DFT results

| formula | space group | case | measured | functional | remark | result |
|---|---|---|---|---|---|---|
| Cd₃Sc | P6₃/mmc, no. 194 | - | - | r²SCAN | - | G-modulus 29 GPa; Young's modulus E 77 GPa |
| CaSr₁₁Ba₂₄O₃₆ | Pmm2, no. 25 | - | - | r2SCAN0 | - | total magnetic moment per atom 0.00 μ_B/atom |
| GaHg₂CuSe₄ | I4̄2m, no. 121 | - | - | HSE | - | average volume per atom 25.6 Å³/atom |
| Ni₂CdO₄ (110) surface | I4₁/amd, no. 141 | - | - | r2SCAN+U+rVV10 | may be polar | surface formation energy 1.35 J/m^2 |
| Nb₆NaTe₆Se₂ | P3̄, no. 147 | - | - | r2SCAN+rVV10 | - | total magnetic moment per atom 0.00 μ_B/atom |
| Ho₂BaTe₄ | Pnma, no. 62 | - | - | the study of doping limits (r2SCAN+rVV10, against HSE06's band edges) | - | n-type doping limit below the CBM -0.88 eV; VBM-referenced Fermi energy at the hole-doping limit -0.62 eV |
| CsTaN2 | I-42d | - | CsTaN2 (Fd-3m): band gap 2.2 eV (powder, diffuse reflectance) | HSE06+D3 | - | theoretical energy gap 3.31 eV |
| Nb₄NiS₈ | P6₃/mmc, no. 194 | - | - | r²SCAN | - | K_0 80 GPa |
| Sn₂Ti₃O₁₀ | P4̄2₁m, no. 113 | - | - | r2SCAN+rVV10 | - | average volume per atom 11.0 Å³/atom |
| AlCo₂Fe₂ | I4/mmm, no. 139 | - | - | r²SCAN | - | average volume per atom 11.5 Å³/atom |
| Bi₄Au₂K (110) surface | P4₂/mnm, no. 136 | - | - | r2SCAN+rVV10 | - | surface formation energy 0.47 J/m^2 |
| Na₅SbO₅ | C2/m, no. 12 | - | - | r²SCAN | - | total magnetic moment per atom 0.00 μ_B/atom |
| La2NiRh | Amm2 | (001) surface | - | the study of adsorption in the RPA (on RPBE's orbitals and structures) | - | ΔE_RPA(top − best non-top site) for CO 0.34 eV |
| Fe2NiGa | F-43m | (111) surface | - | r²SCAN | - | surface formation energy 2.17 J/m^2 |
| Zn₂Rh₃Th | P3̄m1, no. 164 | - | - | r²SCAN | - | average volume per atom 16.3 Å³/atom |
| CdNi (111) surface | Fd3̄m, no. 227 | - | - | RPBE | on the Ni side of (111), C next to Ni, H to Cd and Ni | RPBE dissociative adsorption energy of CH₄ (adjacent fragments) 0.71 eV |
| cadmium thiogermanate (111̄) surface | Cc, no. 9 | - | - | r²SCAN | - | surface formation energy 0.41 J/m^2 |
| Ge₅As₂Te₈ | P3̄m1, no. 164 | - | - | r2SCAN+rVV10 | - | theoretical energy gap 0.00 eV |
| CaYO₄B | Pnma, no. 62 | - | - | r2SCAN+U ΔSCF, scaled to measurement | - | estimated position of the lowest-energy 4f–5d absorption of trivalent cerium 3.02 eV |
| Ga₃RuHo (211) surface | Pm3̄m, no. 221 | - | - | GGA-PBEsol | perhaps lowered by a distortion | surface formation energy 1.65 J/m^2 |
| zinc antimonate | P4₂/mnm, no. 136 | - | - | HSE | - | electron Fermi-surface complexity factor calculated with the HSE06 hybrid functional 1; HSE06 electron effective mass along the lightest direction 0.24 mₑ; largest principal electron effective mass (HSE06) 0.29 mₑ; smallest HSE06 direct gap between the first and second conduction bands near the band edge 2.48 eV; assured HSE06 conduction-band complexity factor 1; assured electron density-of-states effective mass (HSE06) 0.26 mₑ |
| Pd13Zn3 | I4/mmm | (102) surface | - | RPBE | - | RPBE adsorption energy of H -0.37 eV |
| Al₁₃Ag₂ | P3̄m1, no. 164 | - | - | r²SCAN | - | calculated density 3.89 g/cm³; energy relative to competing phases 11 meV per atom; cohesive energy 3.50 eV per atom; Fermi-level density of states 0.34 per eV per atom |
| ordered BeSiAs₁.₅P₀.₅ | C2, no. 5 | chromium dopant on a silicon site (Cr_Si) | - | r2SCAN, against HSE06's band edges | - | energy of the defect's acceptor level (E_VBM = 0) 0.95 eV; deepest defect level measured from the nearest band edge 0.66 eV; peak emission energy E_em of the defect 0.78 eV; classical capture barrier 0.89 eV |
| PbSc₃N | Pm3̄m, no. 221 | - | - | r2SCAN+rVV10 | - | average volume per atom 17.7 Å³/atom |
| AlPd₂Mg | P4/mmm, no. 123 | - | - | r²SCAN | - | K_0 126 GPa |
| HgZn3S4 | Pmn21 | (010) surface | - | band alignment in G0W0 (on r2SCAN's bands) | - | ionization energy (G0W0) 7.08 eV; EA (G0W0, most stable surface) 4.38 eV |
| PtZr₃C | Pnma, no. 62 | - | - | r2SCAN+rVV10 | - | total magnetic moment per atom 0.00 μ_B/atom |
| gamma-calcium orthogermanate | - | - | - | HSE | - | theoretical minimum vertical gap between the valence and conduction bands 5.56 eV |
| A15 Ta3Au | Pm-3n | - | volume 17.78 Å³/atom (diffraction) | r2SCAN+rVV10 | - | average volume per atom 17.5 Å³/atom |
| Ag2MgSiSe4 | Pc | - | - | r2SCAN+rVV10 | - | G-modulus 14 GPa; Young's modulus E 37 GPa |
| Ga₄Pt₂Na (001) surface | Pnma, no. 62 | - | - | r²SCAN | - | work function 3.70 eV |